First-principles data

formula; space group; case; method; result; expt.
rocksalt BaO; Fm-3m; -; DFT (PBEsol); "a 5.489 Å; D_calc 6.158 g/cm3; ⟨d_NN⟩ 2.745 Å; mean Ba–neighbor distance (6 nearest neighbors) 2.745 Å"; a = 5.52 Å (sodium chloride structure, 298 K), density 6.09 g/cm³ (halite, calculated from molar volume)
SrGaSiH; P3m1; -; DFT (PBEsol); "a 4.149 Å; c-axis length 4.841 Å; D_calc 4.289 g/cm3; minimum distance from Sr to its nearest neighbors 2.432 Å; longest Sr bond length in the first coordination shell 2.432 Å"; a = 4.188, c = 5.003 Å (diffraction)
zincblende ZnS; -; under 3 GPa; DFT (PBEsol); "a 5.290 Å; D_calc 4.372 g/cm3; ⟨d_NN⟩ 2.291 Å; minimum distance from Zn to its nearest neighbors 2.291 Å; longest Zn bond length in the first coordination shell 2.291 Å; dilatation ΔV/V -3.382 %"; "ZnS (F-43m) at ambient pressure: density 4080 kg/m³ (polycrystal, standard CVD); ZnS (sphalerite, F-43m) at ambient pressure: a = 5.4 Å"
TlBiS2; R-3m; under 4 GPa; DFT (PBEsol); "a 4.003 Å; c-axis length 21.04 Å; D_calc 8.149 g/cm3; ⟨d_NN⟩ 2.848 Å; minimum distance from Bi to its nearest neighbors 2.792 Å; longest Bi bond length in the first coordination shell 2.792 Å"; TlBiS2 (R-3m) at ambient pressure: a = 4.104, c = 21.872 Å (295 K, diffraction)